- face-centered cubic Ir: MS2 mean atomic volume 13.9 Å3/atom [experiment: volume = 14.15 Å³/atom (diffraction)]
- tetragonal Th₃Si₂ (#127): SCAN cell parameter a 7.828 Å, unit-cell parameter c 4.141 Å [experiment: a = 7.835, c = 4.154 Å (tetragonal)]
- Ca3Al2Si3O12 (Ia-3d): LDA elastic stiffness c33 333 GPa, elastic stiffness c44 103 GPa, elastic stiffness c66 103 GPa [experiment: C44 = 105 GPa (295 K, Brillouin scattering)]
- tetragonal Ni₂LuB₂C (#139): optB86b-vdW total magnetic moment per atom 0.00 Bohr magnetons per atom